formula & symmetry & system & measured & functional & remark & result \\
\hline
lautite (CuAsS) & Pnma & (0 0 1)-oriented surface, 8.1 Å thick & - & rSCAN & doubtful: it includes the strain energy of another functional's geometry & surface energy γ 1.07 J/m^2 \\
alpha-tin monoxide & P4/nmm & neutral missing O atom (v$_{\mathrm{O}}$), O-rich limit, 32-atom supercell & - & LDA & - & defect formation enthalpy ΔH$_{f}$ 4.10 eV \\
delta′-NbN & P63/mmc & neutral Nb vacancy, 36-atom cell & - & r²SCAN & - & mean outward relaxation of the nearest neighbours around the defect 0.095 Å; greatest distance moved by any host atom 0.114 Å \\
B2 AgY & - & neutral missing Ag atom (v$_{\mathrm{Ag}}$), 32 atoms/cell & - & LDA & - & N(E) within ~0.4 eV of E$_{F}$ 0.906 states/eV per atom \\
Ni3IrSi4 & Pm & Ga substituting for Si (site 4 of 4), 1 in 16 & - & GGA-PBEsol & - & substitutional energy 0.45 eV \\
chalcopyrite ZnGeP2 & I-42d & - & volume 20.05 Å³/atom (diffraction) & SevenNet-0 (machine-learned potential) & - & atomic volume 20.5 A^3/atom \\
CuAu-ordered AlGaN$_{2}$ & - & - & - & GGA-PBE & - & atomic volume 11.3 A^3/atom \\
Tl$_{2}$PbSnTe$_{4}$ (1 0 0) surface & C2/m & 14.8 Å thick & - & GGA-PBEsol & - & calculated bandgap 0.00 eV \\